Calculated properties

Within LDA, SnGe2SiO8 (space group Cmm2, #35) is found to have a cell volume per atom of 9.4 Å^3/atom. Within PET-MAD-S 1.6 (machine-learned potential), Hf4CN2 (space group I-4m2, #119) ((100) plane strained biaxially by -2.4%) is found to have a cell volume per atom of 13.0 Å^3/atom. Within SevenNet-l3i5+D3(BJ) (machine-learned potential), InAlN2 (space group P-6m2) is found to have a cell volume per atom of 12.6 Å^3/atom. Zr3TiS8 (space group Pmm2, #25) was studied in PBEsol, where its cell volume per atom equals 23.0 Å^3/atom. Within PBEsol, Si4C (space group Cm, #8) ((0001) plane strained biaxially by +0.5%) is found to have a cell volume per atom of 15.8 Å^3/atom. Au2SbCl (space group R3m, #160) was studied in PBE, where its cell volume per atom equals 27.8 Å^3/atom. In the lab, unstrained TiN (Fm-3m) shows a volume of 9.51 Å³/atom (diffraction). osbornite (TiN) ((110) plane strained biaxially by -1%) was studied in PBEsol, where its cell volume per atom equals 9.2 Å^3/atom. Within PBE, Ru11Mo (space group Pmm2, #25) (uniaxially strained by +3% along [100]) is found to have a cell volume per atom of 14.1 Å^3/atom. Ni3GeS4O (space group P-6m2, #187) was studied in PBE, where its cell volume per atom equals 15.5 Å^3/atom. Mn6RuPtO2 (space group P4/mmm) was studied in PBEsol, where its cell volume per atom equals 11.8 Å^3/atom. GeZrO3 (space group Amm2, #38) was studied in MACE-MPA-0 (machine-learned potential), where its cell volume per atom equals 14.8 Å^3/atom. HfZrN2O (space group Cm, #8) was studied in r2SCAN, where its cell volume per atom equals 12.0 Å^3/atom. Within GFN1-xTB (tight binding), SiSn (space group P63mc, #186) is found to have a cell volume per atom of 27.5 Å^3/atom. Pb6OTe5 (space group C2/m, #12) was studied in SevenNet-0 (machine-learned potential), where its cell volume per atom equals 33.4 Å^3/atom. TaWN2 (space group P3m1) was studied in optB88-vdW, where its cell volume per atom equals 12.6 Å^3/atom. LiSbS2 (space group C2/c, #15) ((100) plane strained biaxially by -0.5%) was studied in MACE-MPA-0 (machine-learned potential), where its cell volume per atom equals 21.4 Å^3/atom. In3GaS4 (space group Cmmm) was studied in PET-MAD-S 1.6 (machine-learned potential), where its cell volume per atom equals 21.9 Å^3/atom. Within optB88-vdW, W2Ti2SeSTe6 (space group Pm, #6) ((001) plane strained biaxially by -0.75%) is found to have a cell volume per atom of 26.1 Å^3/atom. Li3HgB4C4 (space group P2/m) was studied in PBE, where its cell volume per atom equals 9.6 Å^3/atom. Within BLYP, Cs2HgS2O6 (space group R-3m, #166) is found to have a cell volume per atom of 19.2 Å^3/atom. Within PBEsol, CdBa2Ca2Pd3O8 (space group P4/mmm, #123) is found to have a cell volume per atom of 15.7 Å^3/atom. Within PET-OMAD-S (machine-learned potential), Al3In2N3Sb2 (space group Cm, #8) is found to have a cell volume per atom of 18.4 Å^3/atom. HfTa3C4 (space group Pm-3m) was studied in r2SCAN, where its cell volume per atom equals 11.4 Å^3/atom. Measurements on AgBr (Fm-3m) find a volume of 24.04 Å³/atom (diffraction). wurtzite AgBr was studied in MACE-MPA-0+D3(BJ) (machine-learned potential), where its cell volume per atom equals 30.1 Å^3/atom. MgSiPAs (space group R3m, #160) ((0001) plane strained biaxially by +1.5%) was studied in LAK, where its cell volume per atom equals 23.4 Å^3/atom. Within LDA, ScCuCdAl (space group F-43m, #216) is found to have a cell volume per atom of 16.1 Å^3/atom. Within r2SCAN, Sn5Ge3 (space group Cm, #8) (ordering with Cm symmetry, 50% of pairs unlike) is found to have a cell volume per atom of 30.4 Å^3/atom. MoVN2 (space group P4/mmm) (at 2.5 GPa) was studied in PBEsol, where its cell volume per atom equals 9.2 Å^3/atom. As measured, unstrained Re3B (Cmcm) has a volume of 12.21 Å³/atom (diffraction). Re3B (space group Cmcm, #63) ((001) plane strained biaxially by -1.5%) was studied in PET-OMat-S (machine-learned potential), where its cell volume per atom equals 12.4 Å^3/atom. Measurements on unstrained Na2Ti2Sb2O (I4/mmm) find a volume of 20.40 Å³/atom (diffraction). Within PBE, Na2Ti2Sb2O (space group I4/mmm, #139) ((001) plane strained biaxially by +2.4%) is found to have a cell volume per atom of 21.2 Å^3/atom. Within PET-OMAD-S (machine-learned potential), Cs2Ge2Cl3Br3 (space group P-4m2, #115) (P = 2 GPa) is found to have a cell volume per atom of 28.7 Å^3/atom. Fe6CoPt (space group P4/mmm, #123) ((001) plane strained biaxially by -0.5%) was studied in PBEsol, where its cell volume per atom equals 11.7 Å^3/atom.